DFT-PBE predicts that Ge2N2O (space group Cmc2_1) (uniaxially strained by -1.2% along [001]) has a longest Ge bond length in the first coordination shell of 1.849 Å and an average transverse strain of 0.137 %. DFT-r2SCAN predicts that LuCo3P2 (space group P6/mmm) has a density of states within about 0.2 eV of the Fermi energy of 0.517 states/eV per atom and a largest atomic spin magnetic moment of 0.121 μB. DFT-PBEsol gives HfReSi (space group P-62m) a ΔE_f of -0.82 eV atom⁻¹. DFT-PBE gives Bi2Al4O9 (space group Pbam) (+2% uniaxial strain along [010]) a longest Bi bond length in the first coordination shell of 2.455 Å and an average transverse strain of -0.541 %. DFT-r2SCAN gives Fe3Co2Ni (space group P4/mmm) a total magnetic moment per atom of 2.18 μ_B/atom. HSE06@PBE predicts that InGa2AlO6 (space group Cm) (+1.5% (010) biaxial strain, out-of-plane dimension fixed) has a theoretical band gap of 3.36 eV. DFT-PBEsol predicts that ordered ReS1.5Se0.5 (space group P3m1) (P = 1.5 GPa) has a density of states within about 0.2 eV of the Fermi energy of 0.883 states/eV per atom. optB86b-vdW gives NbWS3Se (space group P3m1) (-1% uniaxial strain along [11-20]) a density of states within about 0.2 eV of the Fermi energy of 0.448 states/eV per atom. HSEsol predicts that HfGeO4 (space group Cmmm) has a theoretical band gap of 3.10 eV. PBE+D3(BJ) gives HfTe5 (space group Cmcm) ((010)-plane biaxial strain: +2%) a V/N of 32.8 Å³ per atom. Measurements on unstrained HfTe5 (Cmcm) find a volume of 32.95 Å³/atom (diffraction). WC gives Ta3C2 (space group P6_3/mmc) a density of states within about 0.2 eV of the Fermi energy of 0.577 states/eV per atom. HSE06@PBE gives Al3P2As (space group P3m1) a theoretical band gap of 2.03 eV. DFT-PBEsol gives a freestanding sheet of ordered AlSe0.75S0.25 an E_vac − E_VBM of 5.96 eV. DFT-PBE predicts that a freestanding sheet of ZrSn3S8 has a theoretical smallest direct gap of 1.230 eV. PET-OMAD-S (machine-learned potential) predicts that rock-salt PbSe ((111)-plane biaxial strain: +1%) has a lowest q = 0 optical phonon frequency ν_opt (minus sign if imaginary) of 43.79 cm⁻¹. DFT-PBEsol predicts that ordered Ta0.25Nb0.75P (space group P3m1) has a V/N of 18.8 Å³ per atom. HSE06@PBE gives PbCdTe2 (space group P3m1) a theoretical band gap of 1.23 eV. r2SCAN+rVV10 gives LaPbAlNbO6 (space group P4/nmm) a density of states within about 0.4 eV of the Fermi energy of 0.246 states/eV per atom and an energy per atom referenced to the F-43m atomic arrangement of -21.45 meV atom⁻¹. PET-OMat-S (machine-learned potential) gives rhodochrosite (MnCO3) (under uniaxial strain of +1% in the [11-20] direction, other dimensions fixed) a strain energy per atom of 0.672 meV atom⁻¹ and a uniaxial stress σ (positive in tension) of 1.969 GPa. vdW-DF-cx gives CaZnTe2 (space group R-3m) a V/N of 27.8 Å³ per atom. MACE-MPA-0 (machine-learned potential) predicts that CrFe2CoNi8 (space group P4/mmm) has a VRH shear modulus G of 106.0 GPa, an aggregate Young's modulus Y (VRH) of 270.9 GPa, an elastic constant C11 of 297.3 GPa, an elastic constant C12 of 157.3 GPa, an elastic constant C13 of 151.6 GPa and an elastic constant C33 of 319.2 GPa. DFT-r2SCAN gives MoV3O8 (space group C2/m) ((001)-plane biaxial strain: -1.5%) a longest V bond length in the first coordination shell of 1.961 Å and a (001) out-of-plane strain of 1.737 %. HSE06@PBE gives BaPbO3 (space group Imma) (-1.5% uniaxial strain along [100]) a theoretical smallest direct gap of 0.502 eV. PBE+D3(BJ) predicts that WMo2ReS8 (space group P3m1) (+2% biaxial strain in the (0001) plane) (remark: doubtful: the average over energy may be far from the value at the Fermi level itself, and can even change the other way) has a density of states within about 0.4 eV of the Fermi energy of 0.259 states/eV per atom. revPBE gives ordered GeS0.125Se0.875 (space group Pm) (remark: doubtful: it includes the strain energy of another functional's geometry) a ΔE_f of -0.18 eV atom⁻¹. DFT-PBEsol predicts that MgZnNF (space group P-6m2) (-3% (0001) biaxial strain, out-of-plane dimension fixed) has a mean nearest-neighbour distance of 1.966 Å, a shortest bond length from Zn to its first coordination sphere of 1.966 Å and a longest Zn bond length in the first coordination shell of 2.230 Å. r2SCAN+rVV10 gives Pb5C4Ge (space group R3m) (remark: doubtful: it includes the strain energy of another functional's geometry) a ΔE_f of 1.27 eV atom⁻¹. HSE06@PBE gives ZnSiO3 (space group C2/m) (uniaxially strained by -0.75% along [010]) a theoretical smallest direct gap of 4.817 eV. DFT-PBEsol predicts that Pd3Au3Sn2 (space group Pmm2) (at 4 GPa) has a theoretical band gap of 0.00 eV. SevenNet-l3i5 (machine-learned potential) predicts that V6FePt (space group Pm-3) has a ΔE_f of -0.29 eV atom⁻¹. DFT-r2SCAN gives NbWTi2O8 (space group Cm) an a of 9.887 Å, a unit cell dimension b of 3.804 Å, a unit-cell parameter c of 7.970 Å, a crystal density of 5.892 g/cm3, a mean nearest-neighbour distance of 1.942 Å and a conventional unit cell angle β of 109.7 °. DFT-PBE predicts that ordered Sn0.5Ge0.5O2 (space group I4_1/a) has an elastic constant C33 of 158.8 GPa and an elastic constant C44 of 22.51 GPa.